Computed values

## Mo3Ru3Co (#160), (11-20) face, 4.0 Å thick film
PET-OMat-S (machine-learned potential) results
surface energy γ: 2.39 J/m²

## NiS2 (Pnma)
WC results
remark: doubtful: it includes the strain energy of another functional's geometry
E_f: -0.37 eV/atom
experiment: NiS2 (Pa-3): formation enthalpy = -131.38 kJ/mol (298 K)

## Ru3Cu (#187)
PET-OMAD-S (machine-learned potential) results
remark: without LO-TO splitting
highest phonon wavenumber at q = 0 (without LO–TO splitting): 282 cm^-1

## SrPbHfTiO6 (#82)
DFT (LDA) results
remark: doubtful: it includes the strain energy of another functional's geometry
E_f: -3.14 eV/atom

## Pb4SnSe5 (#139), (110) face, 12.1 Å thick film
DFT (LDA) results
remark: doubtful: it includes the strain energy of another functional's geometry
surface energy γ: 0.25 J/m²

## Sr2HfZrO6 (I4/m), Cl substituting for O (6-fold site), 1 in 24
DFT (PBEsol) results
substitution energy E_sub: 4.84 eV

## RuCo5 (#10), (001) face, 12.4 Å thick film
DFT (PBE) results
calculated electronic band gap: 0.00 eV

## ZrNb2TaSi8 (C222), neutral Si vacancy (next to 3 Nb, 9 Si and 2 Zr), 36-atom cell, from the pure elements
DFT (PBE) results
defect formation energy: 1.83 eV

## Mg3ZnS4 (#123), (110) face, 10.2 Å thick film
DFT (LDA) results
calculated electronic band gap: 1.41 eV

## Sn2STe (R-3m), (11-20) surface, 8.5 Å film
DFT (PBEsol) results
surface energy γ: 0.29 J/m²

## TiMoSi2 (#187), (010) face, 8.8 Å thick film
DFT (PBE) results
vacuum work function: 3.67 eV

## Sc2TiSiO7 (#8), (010) face, 13.0 Å thick film
DFT (r2SCAN) results
surface energy γ: 1.39 J/m²

## rhenium(VI) oxide (#182), Nb_Re, +1.5% (0001) epitaxial strain, dopant fraction 1/6
PBE+U results
near-Fermi-level density of states (DOS, window half-width ≈ 0.4 eV): 0.253 states/eV per atom

## ScAlN2 (#164), Ti_Sc (site 1 of 2), 1/12 substitution
r²SCAN+rVV10 results
remark: doubtful
total spin moment per cell: 0.279 μB
largest on-site spin moment: 0.067 μB

## HfSSe (#12), 2D form, 3L
r²SCAN+D3(BJ) results
VBM depth below vacuum: 6.08 eV

## CoSi2 (R-3m), Pd substituting for Co, under -1% of biaxial strain in the (111) plane, 1 in 8
LDA (VWN) results
near-Fermi-level density of states (DOS, window half-width ≈ 0.4 eV): 0.314 states/eV per atom

## Pt3Hg (#221)
DFT (r2SCAN) results
near-Fermi-level density of states (DOS, window half-width ≈ 0.4 eV): 0.845 states/eV per atom

## α-germanium(II) selenide (#62), 2D form, layer count 1
DFT (LDA) results
VBM depth below vacuum: 4.38 eV
experiment: GeSe (orthorhombic (GeS-type, Pnma)): ionisation energy = 5.47 eV (photoemission)

## HgGeNAs (#156)
PET-OMat-S (machine-learned potential) results
E_f: 0.40 eV/atom

## Sb2STe2 (#160)
PBE+D3(BJ) results
elastic tensor component C13: 27.78 GPa
elastic tensor component C33: 50.09 GPa
elastic tensor component C44: 35.87 GPa
ν (Hill average): 0.247

## NbWS4 (#187), V_W^{×}, 24-atom simulation cell
optB88-vdW results
near-Fermi-level density of states (DOS, window half-width ≈ 0.4 eV): 0.671 states/eV per atom

## NaSbTe2 (R-3m)
DFT (r2SCAN) results
calculated largest gap near E_F: 0.981 eV
calculated occupied-unoccupied gap: 0.981 eV
experiment: NaSbTe2 (alloy, Fm-3m): band gap = 0.47 eV

## NiAg (#166), (10-10) face, 6.2 Å thick film
PET-OMAD-S (machine-learned potential) results
surface energy γ: 1.30 J/m²

## α-Si3N4 (P31c)
HSE06@PBE results
calculated largest gap near E_F: 6.172 eV
calculated occupied-unoccupied gap: 6.172 eV
experiment: optical gap = 5.6 eV (powder, diffuse reflectance edge)

## HfSnS4, 2D form
LAK results
VBM depth below vacuum: 7.12 eV

## V3Al (Pm-3n)
optB86b-vdW results
near-Fermi-level density of states (DOS, window half-width ≈ 0.4 eV): 1.497 states/eV per atom
spin polarization near the Fermi level: -4.61 %
largest on-site spin moment: 0.182 μB

## NiFeSb (#160), V_Fe^{×}, 24-atom simulation cell
DFT (r2SCAN) results
remark: doubtful: the result may have an error that comes from the set-up or the analysis
mean radial displacement of the defect's first coordination shell (positive outward): -0.002 Å

## L10 NiPt (P4/mmm), (110) surface, 13.3 Å film
vdW-DF-cx results
vacuum work function: 5.14 eV

## YScAl2N4 (#65)
DFT (PBEsol) results
Al–neighbour distance averaged over the 6 closest atoms: 2.217 Å

## SnSi5C6 (#146), Bi_Sn, 1/4 substitution
DFT (PBEsol) results
substitution energy E_sub: 3.23 eV

## Ge5Si (#44), (010) face, hydrogen-terminated film, 6.0 Å thick
HSE06@PBE results
calculated smallest valence-to-conduction band gap at the same k-point: 2.113 eV

## EuZn2PAs (#156), (11-20) face, 8.2 Å thick film
DFT (PBEsol) results
surface energy γ: 0.82 J/m²